First-principles data

GGA-PBEsol gives Zn<sub>2</sub>GaMg in C2/m a polycrystalline shear wave velocity of 1.680 km/s and a θ<sub>D</sub>^el of 222.2 K.
GGA-PBEsol predicts that VPdAu in Pmmm (1 + 1 superlattice) has a V/N of 14.6 Å3/atom.
HSE06 hybrid DFT predicts that Ti2GaC MAX phase in P63/mmc (remark: doubtful: it includes the strain energy of another functional's geometry) has an E<sub>f</sub> of -0.90 eV per atom.
PET-OMat-S (machine-learned potential) predicts that RuCoCuAl in P4mm has an E<sub>f</sub> of -0.08 eV per atom.
GGA-PBEsol predicts that Cr<sub>4</sub>CoRh in Pmma (2 + 2 superlattice) has a net magnetic moment μ of 0.04 μB per atom.
PBEsol+SOC gives GdInO<sub>3</sub> in P3m1 (1 + 1 superlattice) (remark: doubtful) a direction-averaged hole mass m<sub>h</sub> (harmonic mean) of 0.954 m₀.
GGA-PBEsol gives Ta<sub>2</sub>Nb<sub>2</sub>FePt in Cmmm (2 + 2 superlattice) a θ<sub>D</sub>^el of 291.0 K.
HISS predicts that ordered PtPdNiAl<sub>0.5</sub>Ga<sub>0.5</sub> in Pmmm (2 + 2 superlattice) has a largest atomic spin magnetic moment of 0.936 μB.
HSE06 hybrid DFT gives MgNbCo<sub>2</sub> in Fm-3m (remark: doubtful) an E<sub>f</sub> of -0.11 eV per atom.
PET-OMAD-S (machine-learned potential) gives AgAl<sub>2</sub>S<sub>3</sub>Br in Cm a shear modulus (VRH average) of 16.02 GPa, a Young's modulus (Voigt–Reuss–Hill average) of 41.61 GPa, a max. Γ phonon freq. (computed cell) of 459.2 cm-1, a polycrystalline Poisson's ratio ν (Hill average) of 0.299, a longitudinal wave speed c<sub>L</sub> in a polycrystal of 4.009 km/s and a polycrystalline shear wave velocity of 2.148 km/s.
rev-vdW-DF2 predicts that 1T-PtSe<sub>2</sub> in P-3m1 has a compression modulus of 59 GPa.
GGA-PBEsol predicts that Ti<sub>3</sub>Nb<sub>3</sub>Si<sub>2</sub> in Pmm2 (1 + 1 superlattice) has an E<sub>f</sub> of -0.38 eV per atom.
WC+SOC predicts that LaYZn2As2O2 in P4mm, tetragonal ((1,1) superlattice) has a conduction-band effective mass of 0.24 m₀.
GGA-PBEsol gives Sc<sub>6</sub>Ru<sub>4</sub>FeCo in Pmma (2 + 2 superlattice) a mass density of 6.997 g/cm3, a mean nearest-neighbour distance of 2.706 Å, a lattice constant a of 4.437 Å, a unit-cell parameter b of 3.163 Å, a unit-cell parameter c of 26.68 Å and a Co–neighbour distance averaged over the 8 closest atoms of 2.713 Å.
r2SCAN meta-GGA gives BaMgCoGa2 in P4/mmm a stiffness matrix element C33 of 145.1 GPa, a stiffness matrix element C44 of 29.84 GPa, a polycrystalline Poisson's ratio ν (Hill average) of 0.215, a longitudinal wave speed c<sub>L</sub> in a polycrystal of 4.675 km/s, a polycrystalline shear wave velocity of 2.818 km/s and a θ<sub>D</sub>^el of 333.3 K.
HSE06 hybrid DFT predicts that TaSnS3Se in Pmc21 has a density of states N(E) averaged over approximately E<sub>F</sub> ± 0.4 eV of 0.243 states/eV per atom.
AM05 gives HfTaSi in Pnma a calculated band-gap energy of 0.00 eV.
GGA-PBEsol predicts that Ta<sub>3</sub>Nb<sub>3</sub>GaPt in R-3 (2 + 2 superlattice) has a V/N of 16.9 Å3/atom.
GGA-PBEsol predicts that B35 FeGe has a V/N of 13.9 Å3/atom. Experimentally, FeGe (P213) has a volume of 12.89 Å³/atom (diffraction).
MEAM (force field) predicts that Mn2FeNi in Cmmm has a shear modulus (VRH average) of 53.51 GPa, a Young's modulus (Voigt–Reuss–Hill average) of 144.0 GPa, a polycrystalline Poisson's ratio ν (Hill average) of 0.345, a longitudinal wave speed c<sub>L</sub> in a polycrystal of 5.385 km/s, a polycrystalline shear wave velocity of 2.617 km/s and a θ<sub>D</sub>^el of 383.2 K.
optB88-vdW gives Nb<sub>3</sub>V<sub>3</sub>Ru<sub>2</sub> in Amm2 (1 + 1 superlattice) (remark: doubtful: it includes the strain energy of another functional's geometry) an E<sub>f</sub> of -0.19 eV per atom.
MACE-MPA-0 (machine-learned potential) predicts that ordered BiTa<sub>0.5</sub>Nb<sub>0.5</sub>O<sub>4</sub> in P-1 (2 + 2 superlattice) has a V/N of 13.9 Å3/atom.
TASK predicts that scheelite-type HfGeO<sub>4</sub> has a median optical transition energy E<sub>med</sub> of 11.32 eV.
r2SCAN meta-GGA gives NiHgGa in P42/mmc a calculated band-gap energy of 0.00 eV.